Computed values

Compound & Symmetry & System & lab value & Method & Result \\
\hline
Li2GeTe3 & P1 & - & - & HSE06 & direction-averaged hole mass m$_{h}$ (harmonic mean) 0.823 m₀ \\
orthorhombic NbAg$_{2}$ & Immm & on the lattice of NbPd2 & - & PBEsol & average nearest-neighbor distance 2.764 Å; avg. NN distance at the Ag site (12 neighbors) 2.782 Å \\
trigonal In$_{4}$N$_{2}$AsSb & P3m1 & - & - & PBEsol & volume 22.5 Å3/atom \\
perfluoronaphthalene (C$_{10}$F$_{8}$) & - & at 1 GPa & - & r²SCAN+D3(BJ) & lowest zone-center optical phonon frequency (negative if imaginary) 37.93 cm-1 \\
trigonal Hf$_{3}$ZrO$_{2}$Te$_{2}$ & P3m1 & on the lattice of Hf3ZrC2Te2 & - & rSCAN & average DOS within approximately ±0.2 eV of the Fermi level 0.542 states/eV per atom \\
orthorhombic Fe$_{5}$Pt$_{4}$Co & Pmmm & - & - & PBEsol & volume 12.9 Å3/atom \\
tetragonal Sc$_{5}$AuAg$_{4}$ & P4/mmm & - & - & PBEsol & formation enthalpy -0.41 eV atom⁻¹ \\
monoclinic MnPdSeS$_{3}$ & Cm & +1.6% uniaxial strain along [010] & - & rev-vdW-DF2 & largest atomic spin magnetic moment 2.670 μ_B; elastic strain energy 1.533 meV atom⁻¹; σ$_{uniaxial}$ (tensile > 0) 1.782 GPa \\
monoclinic Ti$_{7}$C$_{2}$N$_{5}$ & C2/m & at 4 GPa & - & LDA & volume 9.2 Å3/atom \\
orthorhombic BaCaZn$_{2}$Sn$_{2}$ & Imm2 & - & - & PBEsol & volume 27.5 Å3/atom \\
CaF2 & Fm-3m & +3% biaxial strain in the (110) plane, other dimensions held & unstrained CaF2 (Fm-3m): smallest direct gap = 12.1 eV (far-UV reflectance) & HSE03 & calculated minimum direct band gap 8.910 eV; direction-averaged hole mass m$_{h}$ (harmonic mean) 2.061 m₀ \\
cubic TiCu$_{5}$ & F$\bar{4}$3m & - & - & HSE06 & calculated E$_{gap}$ 0.00 eV \\
Rb2N2F & C2/m & +1.2% shear strain between [001] and [010] & - & PET-MAD-S 1.6 (machine-learned potential) & elastic strain energy 0.171 meV atom⁻¹; shearing stress (τ) 0.169 GPa \\
tetragonal CrPd$_{4}$Au$_{3}$ & I4/mmm & no spin & - & r²SCAN & average DOS within approximately ±0.4 eV of the Fermi level 1.119 states/eV per atom \\
orthorhombic V$_{4}$CoNi$_{3}$Si$_{4}$ & Pmm2 & at 2 GPa & - & PBEsol & average DOS within approximately ±0.4 eV of the Fermi level 0.655 states/eV per atom \\
tetragonal Li$_{2}$MgSiS$_{4}$ & I$\bar{4}$ & +2% biaxial strain in the (001) plane, other dimensions held & - & PBEsol & electron effective mass m* 0.51 m₀ \\